AuK5O2S (space group P4/mmm) | DD-RSH-CAM | theoretical Eg: 4.48 eV
SrBrCl (space group P4/mmm), superlattice period 2 + 2 | DD-r2SCANH | theoretical Eg: 6.71 eV
Hg6SeTe5 (space group P3m1) | r2SCAN0 | theoretical Eg: 0.58 eV
Hf2CO (space group I41/amd) | PBEsol | theoretical Eg: 0.00 eV
Cd5Se2Te3 (space group I-4m2) | HSE06 | theoretical Eg: 1.35 eV [lab value: CdSe0.4Te0.6 (alloy): band gap = 1.32 eV (minimum of gap versus composition)]
Ac4Se3STe2 (space group Cm), uniaxial ε_[010] = +1%, ε⊥ = 0 | DD-RSH-CAM | theoretical Eg: 2.84 eV
In2Y2Se5S (space group Cm) | HSE06+D3(BJ) | theoretical Eg: 1.38 eV
WPt4 (space group I4/m) | optB86b-vdW | theoretical Eg: 0.00 eV
SrCuO2 (space group Cmcm), -2% biaxial strain in the (010) plane | PBEsol (remark: doubtful: a missing or small moment may come from starting with too little spin, or none) | theoretical Eg: 0.00 eV [lab value: unstrained SrCuO2 (Cmcm): band gap = 1.42 eV (single crystal, 300 K, polarized absorption)]
Ba3Be3As2PH3 (space group R3) | GW (G0W0@HSE06) | theoretical Eg: 2.44 eV
AlCoMn2 (space group P4mm) | HSE06 (remark: doubtful: it relaxed to a cell whose proportions differ from the given one's by over 8%) | theoretical Eg: 0.00 eV
HfNa2SeO6 (space group R-3), using the Na2HfTeO6 cell parameters | r²SCAN | theoretical Eg: 1.86 eV
chalcopyrite InLiS2 | HSE06 | theoretical Eg: 3.27 eV [lab value: InLiS2 (orthorhombic wurtzite-type (beta-NaFeO2 type), Pna21): band gap = 3.72 eV (single crystal, 80 K, optical absorption edge)]
Sn5GeSi3C3 (space group Cm), +1% isotropic strain within the (010) plane | HSE06 | theoretical Eg: 0.00 eV
RhRuSrSi2 (space group I-4m2) | HSE06 | theoretical Eg: 0.00 eV
MgSrS2 (space group P4/mmm), using the CaMgS2 cell parameters | HSE06 | theoretical Eg: 2.93 eV
FeHf5S6 (space group P-31m) | PBEsol (remark: not the ground state) | theoretical Eg: 0.00 eV
O (space group Cmcm), under an applied pressure of 3 GPa | DD-r2SCANH | theoretical Eg: 1.94 eV
RhPt3 (space group Pm-3m) | HSE12s+SOC | theoretical Eg: 0.00 eV
Al3P2Sb (space group I-4m2) | GW (G0W0@r2SCAN) | theoretical Eg: 1.76 eV
Pb3FeNb2O9 (space group P-3m1), on the lattice of Ba3FeNb2O9 | PBEsol+DMFT | theoretical Eg: 0.88 eV
Sr4Au4As3P (space group Imm2), -1.5% biaxial strain in the (001) plane | HSE06 | theoretical Eg: 0.68 eV
BSeF (space group Amm2) | HSE06+D3 | theoretical Eg: 3.19 eV
Mg4Sn3GeP8 (space group P1) | DD-PBE0 | theoretical Eg: 2.12 eV